Calculated properties

vdW-DF-cx gives beta-brass (CuZn) in Pm-3m a volume per atom of 12.2 Å3/atom. In experiments on CuZn (Pm-3m), the volume is 12.77 Å³/atom (diffraction). DFT (PBEsol) predicts that SrIrCd4 in Pmma (+3% biaxial strain in the (001) plane, other dimensions held) has a N(E) within ~0.4 eV of EF of 0.459 states/eV per atom, a strain energy per atom of 14.71 meV/atom and a mean in-plane stress (negative in compression) of 3.279 GPa. r2SCAN meta-GGA gives GaInO3 in R-3, No. 148 a volume per atom of 11.2 Å3/atom. In the lab, GaInO3 (P63/mmc) shows a volume of 11.42 Å³/atom (diffraction). SevenNet-l3i5 (machine-learned potential) predicts that Ga2InHf2N5 in R-3m, No. 166 has a formation energy from the elements of -0.67 eV/atom. DFT-LDA predicts that WMo2 in Fmmm, No. 69 ((001) plane strained biaxially by +1.5%) has a N(E) within ~0.2 eV of EF of 0.570 states/eV per atom and an average electron speed at the Fermi level of 7.334 10⁵ m/s. LAK gives In2AlSb3 in P3m1, No. 156 ([11-20] axis strained uniaxially by +1%) a volume per atom of 35.3 Å3/atom. r2SCAN+rVV10 gives hexagonal close-packed lithium ([11-20] axis strained uniaxially by -1%) a calculated band-gap energy of 0.00 eV. Measurements on unstrained Li (phase not stated) find a band gap of 0 eV (a metal, no gap). MACE-MPA-0 (machine-learned potential) gives InGa4P5 in I-4 a volume per atom of 22.0 Å3/atom. rigid-ion Morse (force field) gives tetragonal rutile tin dioxide a volume per atom of 12.0 Å3/atom. When SnO2 (P42/mnm) is measured, the volume is 11.91 Å³/atom (diffraction). PBE+D3(BJ) gives PbZnI4 in P3m1, No. 156 (at the lattice parameters of PbCdI4) a mh* (harmonic average over directions) of 0.811 m0. DFT (PBE) predicts that In4GaAlN6 in Cm (+2% uniaxial strain along [001]) (remark: doubtful: it includes the strain energy of another functional's geometry) has a strain energy per atom of -0.237 meV/atom. r2SCAN meta-GGA gives WHfCSi in R3m, No. 160 (remark: doubtful) a N(E) within ~0.2 eV of EF of 0.237 states/eV per atom.